Computed values

With PBEsol, we obtain for a (110) slab of TaPd₂Zn (about 8 Å thick, with Pt for the outermost Pd) a density of states within about 0.2 eV of the Fermi energy of 0.716 states/eV per atom.
With M06-SX, we obtain for ordered Ta₀.₂₅Nb₀.₇₅P₂ (P1) a calculated band gap of 0.0 eV.
Calculations on Zr₃GeO (Cmcm) with r2SCAN yield a density of states within about 0.2 eV of the Fermi energy of 0.351 states/eV per atom.
With r2SCAN+SOC, we obtain for LaCo₂ (P6/mmm) a density of states within about 0.4 eV of the Fermi energy of 0.741 states/eV per atom, a maximum local spin moment of 1.404 Bohr magnetons and a magnitude of the largest atomic orbital magnetic moment of 0.052 Bohr magnetons.
Calculations on substitutional Cr on the Ir site (CrIr) in NbIr₃ (Pm-3m) (1 in 24) with r2SCAN yield a cell parameter a of 3.899 Å, an average nearest-neighbor distance at the 12-coordinate dopant site of 2.756 Å and a ΔV_atom/V_atom of -0.026 %.
With r2SCAN, we obtain for MnCo₄Ga₅ (P4/mmm) a magnetic moment per atom of 0.5 μ_B/atom.
With r2SCAN, we obtain for a neutral Te-on-Se antisite in a sheet of Pt3TeS4Se (36-atom cell) (remark: doubtful) a valence band maximum below the vacuum level of 5.6 eV.
With HSE06, we obtain for Ag substituting for Pd in K2PdF6 (P-3m1) (1 in 6) (remark: doubtful: it includes the strain energy of another functional's geometry) a substitution energy E_sub of 3.8 eV.
With r2SCAN+D3(BJ)-ATM, we obtain for a 2D form of Ta₂BSe₂ a density of states within about 0.4 eV of the Fermi energy of 0.309 states/eV per atom.
With SevenNet-l3i5 (machine-learned potential), we obtain for ScAl₃Te₆ (R3) a cell volume per atom of 28 Å³/atom.
Calculations on substitutional W on the Co site (WCo) in Mn₂CoAl (F-43m) (1 in 8) with PBEsol (remark: doubtful) yield a substitution energy E_sub of 2.0 eV.
With TM, we obtain for substitutional In on the Mo site (InMo) in D019 MoIr₃ (1 in 6) a density of states within about 0.4 eV of the Fermi energy of 0.523 states/eV per atom.
Calculations on the (100) facet of Hg₂ZnS₃ (Cmc2₁) (18.1 Å film) with r2SCAN+D3(BJ) yield a surface energy per unit area of 0.4 J/m2.
Calculations on substitutional Se on the F site (SeF) in a sheet of UO₂F₂ (1 in 14) with PBEsol+U yield a total spin moment ms of the cell of 1 Bohr magnetons and a maximum local spin moment of 0.589 Bohr magnetons.
Calculations on Li substituting for Si (next to 4 Hf and 4 Si) in HfSi2 (C2/c) (1 in 20) with r2SCAN yield a cell parameter a of 3.677 Å, a b of 14.45 Å, a length of lattice vector c of 3.653 Å, an average nearest-neighbor distance at the 8-coordinate dopant site of 2.720 Å and a ΔV_atom/V_atom of -0.062 %.
Calculations on InAl₂P₃ (Cc) with HSE06 yield an elastic Debye temperature θD of 440.5 K.
Calculations on Ru₄RhAl₅ (P4/m) with HSE06 yield a calculated band gap of 0.0 eV.
With PET-MAD-S 1.6 (machine-learned potential), we obtain for PtPdSi₂ (P2₁/m) a VRH shear modulus G of 69.22 GPa, a Young's modulus (Voigt–Reuss–Hill average) of 181.0 GPa, a ν (Hill average) of 0.307, a vL (polycrystal) of 5.008 km s⁻¹, an isotropic aggregate VS of 2.641 km s⁻¹ and an elastic Debye temperature θD of 356.7 K.
Calculations on ordered Zn₀.₅Cd₂.₅BeS₂Te₂ (Cm) with HSE06 yield an average bond length from Cd to its 4 closest atoms of 2.649 Å and an average bond length from Zn to its 4 closest atoms of 2.562 Å.
With MACE-MPA-0 (machine-learned potential), we obtain for ordered Bi₂Sn₀.₅Si₀.₅O₅ (Cm) a bulk modulus K of 46 GPa.
With mBEEF, we obtain for AmOCl (P4/nmm) (remark: doubtful) a density of states within about 0.4 eV of the Fermi energy of 1.333 states/eV per atom and a degree of spin polarisation around EF of 100 %.
Calculations on NpAu2Ge2 (Fmmm) with PBEsol (remark: not the ground state) yield a cell parameter a of 5.968 Å, a b of 5.979 Å, a length of lattice vector c of 10.75 Å, a ρ of 13.44 g/cm^3, an average nearest-neighbour interatomic distance of 2.633 Å and an average bond length from Np to its 16 closest atoms of 3.318 Å.
With HSE06, we obtain for ordered Zn₀.₅Cd₀.₂₅Hg₀.₂₅Se (I-42m) a calculated band gap of 1.3 eV.
Calculations on GeBi₂Te₄ (I-4m2) with LDA yield a cell volume per atom of 32 Å³/atom. Measurements on GeBi2Te4 (R-3m) find a volume of 29.61 Å³/atom (diffraction).
Calculations on a neutral F vacancy (VF) (site 4 of 4) in GaF₃ (Cmcm) (24-atom cell) with r2SCAN yield a calculated maximum gap around the Fermi energy of 3.996 eV and a calculated E_gap (HOMO-LUMO) of 0.668 eV. Experiment gives undoped GaF3 (R-3c) a band gap of 9.8 eV.
Calculations on a neutral Al vacancy (VAl) in MnAu₄Al₂ (I4/mmm) (28-atom cell) with HSE12s yield a density of states within about 0.4 eV of the Fermi energy of 0.313 states/eV per atom, a degree of spin polarisation around EF of -0.90 % and a maximum local spin moment of 4.484 Bohr magnetons.
Calculations on the (100) facet of Ag₂CuSnSe₄ (I-42m) (5.7 Å film) with r2SCAN+D3(BJ) yield a work function φ of 5.2 eV.
Calculations on a neutral Si vacancy (VSi) (site 1 of 2) in TiSi₃C₄ (Amm2) (64-atom cell) with PBEsol yield a total spin moment ms of the cell of 0.005 Bohr magnetons and a maximum local spin moment of 0.130 Bohr magnetons.
Calculations on the (010) facet of Zr₂NiS₄ (Cm) (5.5 Å film) with LDA yield an electron affinity (EA) of 4.5 eV.
Calculations on MnCoZn₂ (I4/mmm) with SevenNet-l3i5 (machine-learned potential) (remark: doubtful: it relaxed to a cell whose proportions differ from the given one's by over 8%) yield a cell volume per atom of 13 Å³/atom.
With PBEsol, we obtain for the (110) facet of Ag₂HgGeSe₂Te₂ (Fmm2) (15.3 Å film) an electron affinity (EA) of 4.5 eV.
Calculations on TiSe (Pnma) with PBEsol yield a calculated band gap of 0.0 eV.